Simulation summary

crystal	symmetry	system	method	remark	result	experiment
BaPt4Si4	I4/m	(100) surface, 16.9 Å film	GGA-PBEsol	-	density of states N(E) averaged over approximately E$_{F}$ ± 0.2 eV 0.347 states/eV per atom	-
TaRu3Ge2	P4/mmm	(110) surface, 8.5 Å film	HSE	-	calculated VBM–CBM gap 0.00 eV	-
Li2PdI6	-	Mg substituting for Li in a sheet, 1 in 8	GGA-PBEsol	-	total spin moment per cell 1 μ_B; largest on-site spin moment 0.106 μ_B	-
(100)-oriented Hf$_{2}$CrSi$_{2}$ surface	No. 127	slab thickness = 16.0 Å	DFT-LDA	doubtful: it includes the strain energy of another functional's geometry	surface formation energy 2.91 J m-2	-
VMoC	P3m1	(11-20) surface, 7.4 Å film	HSE	-	workfunction 3.78 eV	-
Co$_{4}$Ag$_{5}$Cu$_{3}$	No. 156	$\mathrm{Au_{Ag}}$ center (site 5 of 5), 20% Au substitution	HSE	-	density of states N(E) averaged over approximately E$_{F}$ ± 0.4 eV 0.302 states/eV per atom; degree of spin polarisation around E$_{F}$ -24.49 %; total spin moment per cell 8.515 μ_B; largest on-site spin moment 2.325 μ_B	-
(110)-oriented Au$_{8}$Ga$_{2}$Sb surface	No. 12	slab thickness = 7.5 Å	BEEF-vdW	doubtful: it includes the strain energy of another functional's geometry	surface formation energy 0.49 J m-2	-
La5YAs6	C2/m	(010) surface, 19.3 Å film	DFT-LDA	-	density of states N(E) averaged over approximately E$_{F}$ ± 0.2 eV 0.217 states/eV per atom	-
Sc2N	R-3m	(11-20) surface, 8.0 Å film	HSE	doubtful: it includes the strain energy of another functional's geometry	surface formation energy 1.73 J m-2	-
ordered Hf$_{0.75}$Ti$_{0.25}$N	No. 123	$\mathrm{C_{N}}$ center (next to 2 Hf and 4 Ti), on 1 of 16 sublattice sites	SevenNet-0 (machine-learned potential)	-	ΔE$_{sub}$ 1.22 eV	-
Mg$_{2}$Zr$_{2}$Zn	-	film with its surfaces parallel to the (001) planes, ~10 Å thick, indexed on the ordered crystal's axes, outermost Mg replaced by Hg	HSE	-	calculated VBM–CBM gap 0.00 eV	-
V3Ni	Pm-3n	-	r²SCAN	-	density of states N(E) averaged over approximately E$_{F}$ ± 0.4 eV 1.297 states/eV per atom	-
mullite-type Bi$_{2}$Al$_{4}$O$_{9}$	-	$\mathrm{Sb_{Bi}}$ center, on 1 of 4 sublattice sites	DD-PBE0	-	calculated max. energy gap near E$_{F}$ 4.781 eV; calculated HOMO-LUMO gap 4.781 eV	-
La$_{2}$CrAl$_{3}$	No. 194	-	r²SCAN	-	mean atomic volume 22.5 Å^3/atom	-
(100)-oriented La$_{2}$Ni$_{2}$Sn surface	No. 127	slab thickness = 11.2 Å	r2SCAN+rVV10	-	surface formation energy 1.29 J m-2	-
Cd$_{2}$Zn$_{4}$S$_{3}$Se$_{3}$	No. 156	$\mathrm{Zn_{i}}$ (q = 0) center, 48 atoms/cell	DSH	-	calculated HOMO-LUMO gap 0.000 eV	-
Si2CGe	Pm	-	HSE	-	density of states N(E) averaged over approximately E$_{F}$ ± 0.4 eV 0.075 states/eV per atom	-
Fe5Ag2Pt2Ni	Pmm2	-	PET-OMat-S (machine-learned potential)	-	ΔH$_{f}$ 0.06 eV atom⁻¹	-
ordered CdSe$_{0.125}$S$_{0.375}$Te$_{0.5}$	No. 6	-	MACE-MPA-0 (machine-learned potential)	-	incompressibility 39 GPa	-
Pb2SnS2Se	P-3m1	As substituting for Se, 1 in 4	HSE	doubtful: it includes the strain energy of another functional's geometry	ΔE$_{sub}$ 1.67 eV	-
Ir$_{3}$Rh$_{5}$Co$_{8}$	No. 156	-	HSE	doubtful: the cell isn't fully relaxed	density of states N(E) averaged over approximately E$_{F}$ ± 0.4 eV 0.524 states/eV per atom; degree of spin polarisation around E$_{F}$ -14.83 %; largest on-site spin moment 2.378 μ_B	-
stannite Cu2CdGeSe4	I-42m	Ag substituting for Cd, 1 in 5	HSE	-	calculated max. energy gap near E$_{F}$ 0.825 eV; calculated HOMO-LUMO gap 0.000 eV	undoped Cu2CdGeSe4 (tetragonal stannite, I-42m): band gap = 1.2 eV (single crystal, 300 K, optical absorption)
V$_{5}$O$_{12}$	No. 1	$\mathrm{Li_{i}}$ (q = 0) center, 34 atoms/cell	SCAN+rVV10	-	calculated HOMO-LUMO gap 0.558 eV	-
YRu4Sn6	I-42m	(001) surface, 14.7 Å film	r2SCAN+SOC	-	workfunction 4.74 eV	-
ordered Cd$_{0.25}$Zn$_{0.75}$S	No. 160	-	r2SCAN+D3(BJ)	-	ΔH$_{f}$ -0.96 eV atom⁻¹	-
(100)-oriented Ca$_{2}$In$_{2}$Bi$_{3}$ surface	No. 12	slab thickness = 8.1 Å	r2SCAN+D3(BJ)+SOC	-	density of states N(E) averaged over approximately E$_{F}$ ± 0.2 eV 0.623 states/eV per atom	-
IrRhZnSn	-	(110) film, about 9 Å thick	GGA-PBEsol	-	density of states N(E) averaged over approximately E$_{F}$ ± 0.2 eV 0.560 states/eV per atom	-
CdSbO$_{3}$	No. 146	$\mathrm{V_{Cd}}$ (q = 0) center (site 2 of 2), 30 atoms/cell	r²SCAN	-	mean radial shift ⟨Δr⟩ of the defect's first neighbours (negative if inward) 0.151 Å; maximum host-atom displacement 0.400 Å	-
(010)-oriented Ca$_{4}$AuSnN$_{2}$ surface	No. 38	slab thickness = 5.2 Å	r²SCAN	-	workfunction 2.98 eV	-
MgZn2Cd3SeSTe4	Cm	-	r²SCAN	-	calculated VBM–CBM gap 1.27 eV	-
Ti$_{2}$TaRuAl$_{4}$	No. 25	$\mathrm{V_{Al}}$ (q = 0) center (site 1 of 4), pure-element reservoirs, 32-atom supercell	GGA-PBEsol	-	formation energy 2.66 eV	-
ordered Hf$_{1.5}$Zr$_{0.5}$Co	No. 26	-	HISS	-	density of states N(E) averaged over approximately E$_{F}$ ± 0.4 eV 0.491 states/eV per atom	-